Calculated properties

compound, space group, theory, "finite-temperature volume V at 300 K (DFT-PBEsol, vibrations included) [A^3/atom]", expt.
Ru2NbAl, Fm-3m, "PBEsol, at 300 K with vibrations", 14.46, volume = 14.43 Å³/atom (diffraction)
ThSb, Fm-3m, "PBEsol, at 300 K with vibrations", 31.37, volume = 31.52 Å³/atom (diffraction)
LuNi2Al, Fm-3m, "PBEsol, at 300 K with vibrations", 14.64, -